Simulation summary

CuO₃Se [P1̄, no. 2]
functional: r²SCAN+rVV10
max. atomic moment: 0.64 μ_B
saturation magnetisation μ_0M_s: 0.00 T
E(lowest non-FM order) − E(FM): -23.5 meV per magnetic atom
expt.: CuO3Se (Pnma): saturation moment per atom = 0.16 μB (powder, SQUID magnetometry in 1 T); CuO3Se (monoclinic, P21/c): ordered moment = 0.73 μB (for Cu, 1.5 K, neutron diffraction)